Calculated properties

At the HSE06+D3 level, C14 ScFe2 in P63/mmc shows a spin moment of Sc of 0.81 μB and a spin moment of Fe of 2.93 μB. Experiment gives InSc3 (P63/mmc) an ordered moment of 0.051 μB (for Sc, magnetisation). At the B3LYP level, hexagonal InSc3 in #194 shows a spin moment of Sc of 0.37 μB. At the r2SCAN+D4 level, cubic Laves phase Ni2Sc shows a spin moment of Sc of 0.00 μB and a spin moment of Ni of 0.00 μB. At the rev-vdW-DF2 level, α-scandium shows a spin moment of Sc of 0.00 μB.